Computed values

* ferroelectric sodium nitrite, pressure: 10 GPa: HSE06@PBE theoretical Eg 4.0 eV; vs lab value: NaNO2 (Imm2) at ambient pressure: optical gap = 3.22 eV (77 K, optical absorption onset)
* Cd3 Mg2 S3 Se2 (R3m), +1.5% (0001) biaxial strain: HSE03 theoretical Eg 1.8 eV